Calculated properties

## C15 Cr2Nb
SevenNet-l3i5 (machine-learned potential) results
cell volume per atom: 14 Å³ per atom
observed: volume 14.13 Å³/atom (diffraction)

## Fe-Co-Al-In compound Fe3CoAl2In2 (P4mm), 2/2 superlattice
WC results
near-Fermi-level density of states (DOS, window half-width ≈ 0.4 eV): 0.990 states/eV per atom
spin polarization ratio near the Fermi energy: -50.91 %
largest on-site spin moment: 2.274 μB

## hcp Ru
r²SCAN results
near-Fermi-level density of states (DOS, window half-width ≈ 0.4 eV): 0.794 states/eV per atom

## Ti-Ag compound TiAg (Pmma)
HSE06 results
near-Fermi-level density of states (DOS, window half-width ≈ 0.4 eV): 0.562 states/eV per atom
spin polarization ratio near the Fermi energy: -0.75 %
largest on-site spin moment: 1.342 μB

## Ta-Ir-Co compound TaIr2Co (Ama2)
BEEF-vdW results
remark: doubtful: it includes the strain energy of another functional's geometry
ΔEf: -0.5 eV/atom

## Cu-Ru-Ir compound Cu3Ru3Ir2 (P-6m2), 1/1 superlattice
PBEsol+DMFT results
maximum long-time d-shell magnetic moment in the paramagnetic phase: 0.234 μB
maximum equal-time d-shell moment: 1.597 μB
mass enhancement factor: 1.164

## W-Mo-Ru-Rh compound WMoRuRh (P4mm), 1/1 superlattice
PET-OMat-S (machine-learned potential) results
B0: 269 GPa

## ordered In2Te0.25Se0.25S0.5 (Pmm2), 1/1 superlattice
r²SCAN results
ΔEf: -0.4 eV/atom

## FMoTe2 (R-3m)
r²SCAN results
remark: doubtful: the cell's symmetry or starting geometry may have kept it from a lower structure
near-Fermi-level density of states (DOS, window half-width ≈ 0.4 eV): 0.516 states/eV per atom

## W-Co-Ir compound W2CoIr (Pmma), 1/1 superlattice
PBEsol results
ΔEf: -0.1 eV/atom

## ordered Mo0.5W0.5Fe3 (C2/m), 2/2 superlattice
TM results
remark: doubtful: it includes the strain energy of another functional's geometry
ΔEf: 0.1 eV/atom

## strontium nickel gallium germanide Sr2Ni4GaGe (Pmm2), 1/1 superlattice
MS-B86bl results
calculated bandgap: 0.0 eV